Computed values

Q: What does HSE06 give for ordered Cs0.5RbK0.5S (space group P-4m2)?
A: The calculated band gap E_g is 2.91 eV.

Task: estimate the PBEsol+D3(BJ) result for Ba4Ga4AlSi3 (space group I-42m) (remark: doubtful: it includes the strain energy of another functional's geometry).
Answer: energy of mixing ΔE_mix (reference states: BaGaAl and BaGaSi, both in space group P4/nmm) 5.918 meV atom⁻¹

Task: estimate the SG4 result for HgSSnTe (space group C2/m).
Answer: cell volume per atom 25.0 Å³ per atom

Q: What does PET-OMAD-S (machine-learned potential) give for ordered Rb2Te0.5Se0.5 (space group P4/mmm)?
A: The ΔE_f is -1.01 eV per atom.

Q: What does HSE06 give for Ba2HfS4 (space group I4/mmm)?
A: The cell volume per atom is 27.3 Å³ per atom.

Q: What does mBEEF give for Ba4ClF7 (space group Pm)?
A: The cell volume per atom is 21.3 Å³ per atom.

Task: estimate the vdW-DF3-opt2 result for N2RbV (space group Fd-3m) (remark: doubtful).
Answer: hole effective mass m_h* harmonically averaged over directions 0.268 mₑ

Q: What does r2SCAN+rVV10 give for CoB (space group P63/mmc)?
A: The cell volume per atom is 8.0 Å³ per atom.
As measured, CoB (Pnma) has a volume of 7.86 Å³/atom (diffraction).

Q: What does PBEsol+SOC give for TiNbVW (space group F-43m)?
A: The density of states N(E) averaged over approximately E_F ± 0.2 eV is 1.682 states/eV per atom and the average band velocity magnitude at E_F is 3.747 10⁵ m/s.

Task: estimate the PBEsol result for α-P2Zn.
Answer: lowest optical-branch frequency at the BZ center (negative for an imaginary mode) 57.56 cm⁻¹, average electronic part of the relative permittivity 10.31 and direction-averaged n(0) 3.211
When it is measured, the refractive index is 3.28 (single crystal, at 632.8 nm, in the basal plane, 293 K).

Task: estimate the PBEsol result for Br4CdCl2IrRb (space group C2) ((100)-plane biaxial strain: +2.4%).
Answer: static dielectric constant ε_0 7.1

Q: What does r2SCAN give for Mg2O4Si (space group P-3m1) ((0001)-plane biaxial strain: +3%)?
A: The lattice strain perpendicular to the (0001) planes is -1.054 %.